- B2 CoAl (Pm-3m), +1% uniaxial strain along [001]: PBEsol density of electronic states g(E) within roughly 0.2 eV on either side of the Fermi level 0.410 states/eV per atom, unscreened plasma energy averaged over polarisation directions 4.051 eV, ab-plane unscreened plasma frequency 4.000 eV, intraband plasma energy for polarisation parallel to the c axis 4.151 eV, bulk resistivity × MFP, directional mean 16.72 10⁻¹⁶ Ω m², product of resistivity and electron mean free path in the ab plane 17.67 10⁻¹⁶ Ω m²
- AlB2-type vanadium diboride (P6/mmm), uniaxial [11-20] strain of +1.5%, laterally clamped: AM05 density of electronic states g(E) within roughly 0.2 eV on either side of the Fermi level 0.395 states/eV per atom, average Fermi velocity 4.969 10⁵ m/s, unscreened plasma energy averaged over polarisation directions 6.094 eV, bulk resistivity × MFP, directional mean 7.169 10⁻¹⁶ Ω m², strain energy per atom 3.629 meV/atom, tension-positive uniaxial stress 10.23 GPa
- α-Ti (P63/mmc), +1.6% biaxial strain in the (0001) plane, other dimensions held: PBEsol density of electronic states g(E) within roughly 0.2 eV on either side of the Fermi level 1.092 states/eV per atom, average Fermi velocity 2.708 10⁵ m/s, unscreened plasma energy averaged over polarisation directions 3.891 eV, ab-plane unscreened plasma frequency 3.914 eV, intraband plasma energy for polarisation parallel to the c axis 3.843 eV, bulk resistivity × MFP, directional mean 11.49 10⁻¹⁶ Ω m² [experiment: unstrained Ti (P63/mmc): plasma energy 2.52 eV (Drude fit by eye to infrared optical constants)]
- rock-salt ZrC (Fm-3m), +3.38% shear strain between [110] and [001]: revPBE density of electronic states g(E) within roughly 0.2 eV on either side of the Fermi level 0.155 states/eV per atom, average Fermi velocity 5.421 10⁵ m/s, unscreened plasma energy averaged over polarisation directions 3.250 eV, bulk resistivity × MFP, directional mean 30.14 10⁻¹⁶ Ω m², strain energy per atom 7.195 meV/atom, shear stress σ_s 5.164 GPa
- cubic Laves phase Zn₂Hf, biaxial ε_∥ = +1.6%, (001) plane: revPBE density of electronic states g(E) within roughly 0.2 eV on either side of the Fermi level 1.146 states/eV per atom, strain energy per atom 5.067 meV/atom, avg. in-plane stress (+ = tension) 2.911 GPa
- YAuPb (F-43m): LDA density of electronic states g(E) within roughly 0.2 eV on either side of the Fermi level 0.068 states/eV per atom
- C40 VSi2 (P6422): r²SCAN density of electronic states g(E) within roughly 0.2 eV on either side of the Fermi level 0.548 states/eV per atom
- AlRu₂Nb (P4/mmm): PBE density of electronic states g(E) within roughly 0.2 eV on either side of the Fermi level 0.301 states/eV per atom, average Fermi velocity 4.587 10⁵ m/s
- SnNi₂Ti (Fm-3m), at 2 GPa: LDA (VWN)+SOC density of electronic states g(E) within roughly 0.2 eV on either side of the Fermi level 0.645 states/eV per atom, average Fermi velocity 3.131 10⁵ m/s
- rutile iridium dioxide, biaxial ε_∥ = +1.2%, (001) plane: PBE density of electronic states g(E) within roughly 0.2 eV on either side of the Fermi level 0.514 states/eV per atom, strain energy per atom 4.354 meV/atom, avg. in-plane stress (+ = tension) 5.099 GPa
- bcc sodium, +1% biaxial strain in (110), no Poisson relaxation: PBE density of electronic states g(E) within roughly 0.2 eV on either side of the Fermi level 0.461 states/eV per atom, average Fermi velocity 10.69 10⁵ m/s, unscreened plasma energy averaged over polarisation directions 5.974 eV, bulk resistivity × MFP, directional mean 14.20 10⁻¹⁶ Ω m² [experiment: unstrained Na (bcc, Im-3m): plasma energy 5.71 eV (optical)]
- tantalum diboride (P6/mmm), constrained to the HfB₂ lattice: PBE density of electronic states g(E) within roughly 0.2 eV on either side of the Fermi level 0.398 states/eV per atom, average Fermi velocity 7.607 10⁵ m/s
- CsCl-type OsTi: r²SCAN density of electronic states g(E) within roughly 0.2 eV on either side of the Fermi level 0.185 states/eV per atom, unscreened plasma energy averaged over polarisation directions 4.197 eV, bulk resistivity × MFP, directional mean 21.96 10⁻¹⁶ Ω m²
- InAlNSb (R3m): vdW-DF2 density of electronic states g(E) within roughly 0.2 eV on either side of the Fermi level 0.239 states/eV per atom
- WZrN (P4/nmm): PBEsol density of electronic states g(E) within roughly 0.2 eV on either side of the Fermi level 0.877 states/eV per atom
- TiMoC (R3m): PBE density of electronic states g(E) within roughly 0.2 eV on either side of the Fermi level 0.742 states/eV per atom, average Fermi velocity 2.563 10⁵ m/s